DFT results

We ran r2SCAN+D3(BJ) on Re<sub>3</sub>NbS<sub>5</sub>Se<sub>3</sub> (space group P3m1, trigonal) and found that its formation enthalpy is -0.52 eV atom⁻¹.
When Ag<sub>5</sub>InAsO<sub>6</sub> (space group P312, trigonal) is calculated with SevenNet-0 (machine-learned potential), the formation enthalpy is -0.67 eV atom⁻¹.
When SnSi<sub>2</sub> (space group Imm2, orthorhombic) is calculated with PET-OMAD-S (machine-learned potential), the formation enthalpy is 0.11 eV atom⁻¹.
We ran r2SCAN+rVV10 on WSn₂ReS₈ (space group P3m1, trigonal) (remark: doubtful: it includes the strain energy of another functional's geometry) and found that its formation enthalpy is -0.39 eV atom⁻¹.
When RuCoBr6 (space group P-31m) is calculated with DFT-LDA (remark: doubtful: it includes the strain energy of another functional's geometry), the formation enthalpy is -0.65 eV atom⁻¹.
When CuSbSe<sub>2</sub> (space group R3m, rhombohedral) is calculated with DFT-LDA, the formation enthalpy is 0.03 eV atom⁻¹. Experiment gives CuSbSe2 (Pnma) a formation enthalpy of -98.49 kJ/mol, or -0.2552 eV/atom (powder, 298 K, EMF).
We ran r2SCAN+rVV10 on SnPtS<sub>4</sub> (space group P-3m1, trigonal) (remark: doubtful: it includes the strain energy of another functional's geometry) and found that its formation enthalpy is -0.53 eV atom⁻¹.
We ran DFT (PBE) on NbSiC2 (space group Pm) and found that its formation enthalpy is 0.08 eV atom⁻¹.